First-principles data

Q: What does DFT (PBEsol) give for Ti₅MoN₆ (C2/m, No. 12)?
A: The density of states within about 0.4 eV of the Fermi level is 0.438 states/eV per atom.

Task: estimate the Tersoff (force field) result for low cristobalite (SiO₂) (at 4 GPa).
Answer: volume 14.0 Å³ per atom
In experiments on SiO2 (P41212) at ambient pressure, the volume is 14.40 Å³/atom (338 K, diffraction).

Q: What does PBE+D3 give for zinc-blende AlN?
A: The volume is 10.5 Å³ per atom.
In experiments on AlN (P63mc), the volume is 10.43 Å³/atom (diffraction).

Q: What does DFT (PBE) give for VMnB4 (Pmmm) (-1.2% biaxial strain in the (100) plane)?
A: The net magnetic moment is 0.26 μB per atom.

Task: estimate the DFT (PBEsol) result for PbO (Fm3̄m, No. 225).
Answer: volume 17.4 Å³ per atom
In the lab, PbO (P4/nmm) shows a volume of 19.84 Å³/atom (diffraction).

Task: estimate the DFT (PBE) result for CoPd (P3m1, No. 156) (-2.4% uniaxial deformation along [0001]).
Answer: lattice constant a 2.710 Å, lattice constant c 12.50 Å, density 10.36 g/cm³, mean distance to the nearest neighbour 2.530 Å, shortest distance from Co to its first shell of neighbours 2.403 Å and longest distance from Co to its first shell of neighbours 2.710 Å

Task: estimate the GW (G0W0 from PBE) result for ScCu₂InO₄ (P3̄m1, No. 164) (+2% uniaxial deformation along [11̄00]).
Answer: calculated smallest direct gap 1.951 eV

Task: estimate the DFT (PBEsol) result for TiCo (Pm-3m) (at 12 GPa).
Answer: mean Fermi velocity 3.395 10⁵ m/s, spin polarisation near the Fermi level 2.42 % and resistivity times mean free path, ρλ (mean over directions) 5.384 10⁻¹⁶ Ω m²

Task: estimate the DFT-LDA result for GaAl4Sb5 (Imm2).
Answer: formation energy -0.19 eV per atom

Task: estimate the rSCAN result for a sheet of SnGeO4 (+1.6% uniaxial strain along a shortest lattice vector, other dimensions held).
Answer: ionization potential 8.82 eV

Task: estimate the LAK result for TaSb2VO10 (Amm2).
Answer: calculated band gap 2.02 eV

Q: What does r2SCAN meta-GGA give for Zr₂HfN₃ (P3̄m1, No. 164)?
A: The volume is 11.9 Å³ per atom.

Q: What does DFT (PBE) give for Fe₂Co₄PbSi (R3̄m, No. 166) (under biaxial strain of -1% in the (0001) plane)?
A: The lattice constant a is 4.000 Å, the lattice constant c is 21.88 Å, the density is 9.578 g/cm³, the mean distance to the nearest neighbour is 2.385 Å, the shortest distance from Si to its first shell of neighbours is 2.269 Å and the longest distance from Si to its first shell of neighbours is 2.422 Å.

Task: estimate the rev-vdW-DF2 result for VReSe₄ (P6̄m2, No. 187).
Answer: formation energy -0.42 eV per atom

Q: What does PET-OMat-S (machine-learned potential) give for HgCdSTe (R3m, No. 160)?
A: The elastic constant C44 is 6.27 GPa.

Q: What does revPBE give for FeNiO₂ (C2/m, No. 12) (under biaxial strain of +1% in the (100) plane)?
A: The volume is 10.0 Å³ per atom.

Task: estimate the DFT (PBEsol) result for HgBa₂FeO₄ (P4/mmm, No. 123).
Answer: density of states within about 0.2 eV of the Fermi level 0.212 states/eV per atom, spin polarisation near the Fermi level -22.98 % and largest spin moment on one atom 2.705 μB

Task: estimate the HSE06 hybrid DFT result for a 2D sheet of CuGaBr₄.
Answer: calculated smallest direct gap 1.821 eV

Task: estimate the DFT-LDA result for BaAl2B2O7 (R32).
Answer: mean electron effective mass 0.54 electron masses

Task: estimate the PET-OMat-S (machine-learned potential) result for In₄Ga₃PAs₆ (R3m, No. 160) (-1% uniaxial deformation along [0001]).
Answer: energy relative to the unstrained cell 0.814 meV/atom and uniaxial stress, positive in tension -0.967 GPa

Q: What does rVV10 give for Bi8Te9 (R-3m) (-2% biaxial strain in the (0001) plane)?
A: The calculated band gap is 0.00 eV.

Task: estimate the DFT (PBE) result for GaCu₃ (Pm3̄m, No. 221).
Answer: density of states within about 0.2 eV of the Fermi level 0.302 states/eV per atom and mean Fermi velocity 10.70 10⁵ m/s

Task: estimate the r2SCAN meta-GGA result for La₂Lu₂N₃F₃ (Pm, No. 6) (under biaxial strain of -2% in the (001) plane).
Answer: lattice constant a 5.933 Å, lattice constant b 3.633 Å, lattice constant c 7.176 Å, density 7.810 g/cm³, mean distance to the nearest neighbour 2.280 Å and shortest distance from La to its first shell of neighbours 2.276 Å

Task: estimate the DFT (PBE) result for a sheet of TaWSe4 (+1.2% uniaxial strain along a shortest lattice vector).
Answer: calculated band gap 0.00 eV

Task: estimate the MS2 result for SnSi₂CGe₂ (P3m1, No. 156) (at 8 GPa).
Answer: calculated band gap 0.00 eV

Task: estimate the GFN1-xTB (tight binding) result for TaSi₇C₈ (R3m, No. 160).
Answer: density of states within about 0.4 eV of the Fermi level 0.154 states/eV per atom

Task: estimate the GFN1-xTB (tight binding) result for HfTi₃V₂N₆ (Pmm2, No. 25).
Answer: bulk modulus 230 GPa

Q: What does PBE+U give for CdCoAs₂O₇ (C2/c, No. 15)?
A: The formation energy is -1.58 eV per atom.

Task: estimate the PW91 result for a 2D sheet of WSeTe (remark: doubtful).
Answer: electron affinity 3.76 eV

Task: estimate the DFT-LDA result for ZrV4C3 (P63/mmc) (at 5 GPa).
Answer: density of states within about 0.4 eV of the Fermi level 0.658 states/eV per atom

Task: estimate the DFT-LDA result for MgSc₄CdAl₂ (R3̄m, No. 166).
Answer: density of states within about 0.2 eV of the Fermi level 0.721 states/eV per atom, shear modulus (Hill average) 46.02 GPa, Young's modulus (Hill average) 115.6 GPa, elastic constant C11 166.3 GPa, elastic constant C12 45.57 GPa and elastic constant C13 25.04 GPa

Q: What does PET-MAD-S 1.6 (machine-learned potential) give for HgZn₂S₂Se (Imm2, No. 44)?
A: The lowest optical phonon at the zone centre (negative if imaginary) is 25.67 cm⁻¹.